HSE03 run on orthorhombic ordered GaAs0.5P0.5 (space group #29), superlattice period 2 + 2 finished: me* = 0.17 m0
DFT (PBEsol) run on TaTiCo2Pt2Al2 (space group P2/m), 2 + 2 superlattice finished: atomic volume = 13.9 A^3/atom
mBEEF run on monoclinic Ta2MoWN2 (space group #11), superlattice period 2 + 2 finished: calculated energy band gap = 0.00 eV
DFT (PBEsol) run on Hf2FeIr (space group Fm-3m) finished: calculated energy band gap = 0.00 eV
HSE06 hybrid DFT run on orthorhombic AlGaS2Te (space group #44), superlattice period 1 + 1 finished: median optical transition energy E_med = 6.629 eV
HSE06 hybrid DFT run on SnS2 (space group I-42d) finished: lattice parameter a = 6.029 angstrom, lattice constant c = 9.810 angstrom, density = 3.405 g/cm3, average nearest-neighbor distance = 2.401 angstrom, mean nearest-neighbour (NN) distance of sulfur for a coordination number of 2 = 2.401 angstrom; vs lab value: SnS2 (α): density 4.5 g/cm³
optPBE-vdW run on orthorhombic CsKAgF5 (space group #47), superlattice period 3 + 3 finished: electronic density of states near the Fermi level (within about 0.4 eV) = 0.442 states/eV per atom
SOGGA run on BaLu2O2 (space group I4/mmm) finished: atomic volume = 26.1 A^3/atom
rSCAN run on trigonal Ti6AlSn (space group #164), superlattice period 2 + 2 finished: electronic density of states near the Fermi level (within about 0.4 eV) = 0.984 states/eV per atom
PBEsol+DMFT run on tetragonal CoNi3Ge2 (space group #99) finished: maximum long-time d-shell magnetic moment in the paramagnetic phase = 0.305 Bohr magnetons, maximum instantaneous local moment of a d shell = 1.420 Bohr magnetons, quasiparticle mass renormalisation = 1.470
r2SCAN meta-GGA run on tetragonal Fe2Co4ZnSi (space group #123), superlattice period 1 + 1 finished: calculated energy band gap = 0.00 eV
SevenNet-0 (machine-learned potential) run on V4Mo2MnFe (space group Pmm2) finished: atomic volume = 13.2 A^3/atom
DFT-LDA run on monoclinic TlInSn2Bi2 (space group #6), superlattice period 2 + 2 finished: calculated energy band gap = 0.00 eV
OFR2 run on trigonal Co2PtNi3 (space group #156) finished: electronic density of states near the Fermi level (within about 0.4 eV) = 1.181 states/eV per atom, spin polarisation in the vicinity of the Fermi level = -68.61 %, maximum spin magnetic moment on a single atom = 1.826 Bohr magnetons
r²SCAN+rVV10 run on L12 TaRh3 (space group #221) finished: electronic density of states near the Fermi level (within about 0.4 eV) = 0.545 states/eV per atom
r2SCAN meta-GGA run on rhombohedral Cu2ScAlO4 (space group #166), superlattice period 2 + 2 finished: strong optical absorption onset E_onset at 10 μm⁻¹ = 2.714 eV, R(589 nm) = 19.59 %, real part of the complex refractive index at 589 nm = 2.588, k at 589 nm = 0.001, real part of the complex refractive index at 193 nm = 1.860, k at 193 nm = 0.860
DFT (PBEsol) run on cubic LiNbFeSn (space group #216) finished: formation energy from the elements = -0.27 eV atom⁻¹
optB88-vdW run on rhombohedral CuCrTe2 (space group #166) finished: electronic density of states near the Fermi level (within about 0.4 eV) = 0.203 states/eV per atom, spin polarisation in the vicinity of the Fermi level = 66.25 %, maximum spin magnetic moment on a single atom = 3.017 Bohr magnetons
r2SCAN meta-GGA run on orthorhombic La2Y2GePTe2 (space group #65), superlattice period 1 + 1 finished: formation energy from the elements = -1.52 eV atom⁻¹
PBEsol+D3(BJ) run on monoclinic Cu2C2N2SeS (space group #6), superlattice period 1 + 1 finished: hole effective mass mh* harmonically averaged over directions = 0.641 m0
PET-OMat-S (machine-learned potential) run on orthorhombic Rh5Sn (space group #65) finished: shear modulus (VRH average) = 93.81 GPa, polycrystalline Young's modulus (Hill) = 245.6 GPa, isotropic Poisson ratio (VRH) = 0.309, polycrystalline longitudinal sound velocity = 5.392 km s⁻¹, vt (polycrystal) = 2.836 km s⁻¹, ΘD (elastic) = 382.6 K
DFT (PBEsol) run on SiGeS4 (space group I-4), 1 + 1 superlattice (remark: doubtful) finished: hole effective mass mh* harmonically averaged over directions = 1.103 m0
HSE06 hybrid DFT run on monoclinic strontium dioxide (space group #15) finished: mean nearest-neighbour (NN) distance of strontium for a coordination number of 8 = 2.563 angstrom
DFT (PBEsol) run on cubic ordered RhAl0.5Ga0.5 (space group #225), superlattice period 1 + 1 finished: calculated energy band gap = 0.00 eV
PBEsol+SOC run on monoclinic Au2MnRhS4 (space group #3), superlattice period 1 + 1 finished: calculated energy band gap = 0.00 eV
r2SCAN meta-GGA run on monoclinic Sc2Hf4AsP (space group #12), superlattice period 2 + 2 finished: electronic density of states near the Fermi level (within about 0.4 eV) = 0.742 states/eV per atom
PBEsol+DMFT run on orthorhombic La2MnRh2 (space group #71) finished: maximum long-time d-shell magnetic moment in the paramagnetic phase = 3.851 Bohr magnetons, maximum instantaneous local moment of a d shell = 3.956 Bohr magnetons
HSE06 hybrid DFT run on Co2C (space group Pnnm) finished: atomic volume = 8.6 A^3/atom; vs lab value: volume 9.38 Å³/atom (diffraction)
LAK run on wurtzite GaSb (space group P63mc) finished: calculated energy band gap = 0.60 eV; vs lab value: GaSb (P63mc): band gap 0.84 eV (nanostructure, monochromated valence EELS onset)
HSE06 hybrid DFT run on orthorhombic Sc3Ru2Fe (space group #65) finished: total magnetic moment per atom = 0.35 Bohr magnetons per atom
r2SCAN meta-GGA run on tetragonal FePd2Cu (space group #123) finished: electronic density of states near the Fermi level (within about 0.4 eV) = 0.561 states/eV per atom, spin polarisation in the vicinity of the Fermi level = -54.30 %, maximum spin magnetic moment on a single atom = 3.421 Bohr magnetons
DFT (PBEsol) run on trigonal Mg4ZnHgAs4 (space group #156), superlattice period 1 + 1 finished: atomic volume = 20.6 A^3/atom